{"compound": "NiAs-type BaO", "space_group": "P6₃/mmc, No. 194", "system": "biaxially strained by -1% in the (112̄0) plane", "measured": "unstrained BaO (NaCl type, Fm-3m): smallest direct gap = 3.98 eV (single crystal, 2 K, direct gap at X point)", "method": "hybrid DFT (HSE06)", "calculated E_g^dir [eV]": 3.820, "E_strained − E_unstrained [meV atom⁻¹]": 1.740, "average in-plane stress (tensile positive) [GPa]": -1.367}
{"compound": "C₅Si₄Ti", "space_group": "I4̄m2, No. 119", "method": "DFT-LDA", "calculated E_g^dir [eV]": 0.973}
{"compound": "ordered Cd₀.₂Zn₀.₈Se", "space_group": "R3m, No. 160", "measured": "Cd0.2Zn0.8Se (alloy, zincblende, F-43m): band gap = 2.37 eV (film, 300 K, spectroscopic ellipsometry)", "method": "vdW-DF2", "calculated E_g^dir [eV]": 0.337}
{"compound": "Pb₄SSe₂Te", "space_group": "P4/mmm, No. 123", "system": "biaxially strained by +1% in the (001) plane", "method": "ωB97X", "calculated E_g^dir [eV]": 4.328}
{"compound": "AgCdLaSb₂", "space_group": "P3m1, No. 156", "method": "AM05", "calculated E_g^dir [eV]": 0.481}
{"compound": "MgO₃Zn₂", "space_group": "I4/mmm, No. 139", "system": "biaxially strained by +1.5% in the (001) plane", "measured": "MgO3Zn2 (alloy, P63mc): band gap = 3.99 eV (film, optical transmission)", "method": "hybrid DFT (HSE06)", "calculated E_g^dir [eV]": 4.297}
{"compound": "CdIn₂O₆Si", "space_group": "R3, No. 146", "method": "B3LYP", "calculated E_g^dir [eV]": 3.601}
{"compound": "Be2Sn2P3As", "space_group": "C2", "system": "-2.4% biaxial strain in the (001) plane", "method": "DD-r2SCANH", "calculated E_g^dir [eV]": 1.609}
{"compound": "Zn3Hg2Te5", "space_group": "R3m", "method": "SCAN0", "calculated E_g^dir [eV]": 1.586}
{"compound": "Al₃As₃InSb", "space_group": "P3m1, No. 156", "system": "biaxially strained by +1.5% in the (101̄0) plane", "method": "DD-RSH-CAM", "calculated E_g^dir [eV]": 1.046}
{"compound": "Ag2POF5", "space_group": "Imm2", "system": "on the lattice of Ag2AsOF5", "method": "hybrid DFT (HSE06)", "calculated E_g^dir [eV]": 3.720}
{"compound": "Al₃AsNP", "space_group": "P3m1, No. 156", "system": "biaxially strained by -0.5% in the (112̄0) plane", "method": "HSE12", "calculated E_g^dir [eV]": 0.479, "E_strained − E_unstrained [meV atom⁻¹]": 0.757, "average in-plane stress (tensile positive) [GPa]": -1.262}
{"compound": "BiIO₆Rb₂", "space_group": "Fm3̄m, No. 225", "system": "keeping the K₂BiIO₆ lattice", "method": "TASK", "calculated E_g^dir [eV]": 2.788}
{"compound": "Al₂As₃In", "space_group": "Imm2, No. 44", "system": "under 4 GPa", "method": "SCAN", "calculated E_g^dir [eV]": 1.702}
{"compound": "O₅Ta₂", "space_group": "Pmmn, No. 59", "measured": "O5Ta2 (Amm2): band gap = 4.0 eV (powder, diffuse reflectance)", "method": "HSE06+D3(BJ)", "calculated E_g^dir [eV]": 4.402}
{"compound": "AsBrTe", "space_group": "P6₃mc, No. 186", "method": "HSE06+D3", "calculated E_g^dir [eV]": 1.649}
{"compound": "KCuCl2", "space_group": "I-42d", "system": "+1.5% biaxial strain in the (001) plane", "method": "DD-RSH-CAM", "calculated E_g^dir [eV]": 5.227}
{"compound": "S₂Sn", "space_group": "Fd3̄m, No. 227", "measured": "S2Sn (CdI2 type, P-3m1): smallest direct gap = 2.88 eV (single crystal, forbidden direct transitions, optical absorption)", "method": "r2SCAN+rVV10", "calculated E_g^dir [eV]": 1.558}
{"compound": "AsH₂Rb", "space_group": "Cm, No. 8", "system": "keeping the CsAsH₂ lattice", "method": "DFT (PBEsol)", "calculated E_g^dir [eV]": 1.384}
{"compound": "CdO₆PbSb₂", "space_group": "R3, No. 146", "method": "hybrid DFT (HSE06)", "calculated E_g^dir [eV]": 2.607}
{"compound": "LuRhH6", "space_group": "R-3m", "method": "DFT (r2SCAN)", "calculated E_g^dir [eV]": 2.295}
{"compound": "chalcopyrite AgInS2", "space_group": "I-42d", "system": "-3% biaxial strain in the (001) plane", "measured": "unstrained AgInS2 (chalcopyrite, I-42d): band gap = 1.9 eV (direct, at unspecified low temperature, electroreflectance)", "method": "DFT (r2SCAN)", "calculated E_g^dir [eV]": 0.858}
{"compound": "HgLi₂SeSnTe₃", "space_group": "Cm, No. 8", "system": "+1.6% strain applied along the [010] axis", "method": "GW (G₀W₀@r2SCAN)", "calculated E_g^dir [eV]": 1.425}
{"compound": "ordered Cd₀.₅Hg₀.₅S", "space_group": "R3m, No. 160", "system": "under 1.5 GPa", "method": "r2SCAN+D3(BJ)-ATM", "calculated E_g^dir [eV]": 0.498}